PET-MAD-S 1.6 (machine-learned potential) run on Pb5Sn3 (P-43m) finished: transverse elastic wave velocity in the polycrystal = 1.378 km s⁻¹, θD from elastic constants = 135.5 K
r²SCAN+D4 run on wurtzite InAs (P63mc), -1.5% biaxial strain in the (0001) plane finished: atomic volume = 27.6 Å3/atom; vs experiment: unstrained InAs (F-43m): volume = 27.79 Å³/atom (diffraction)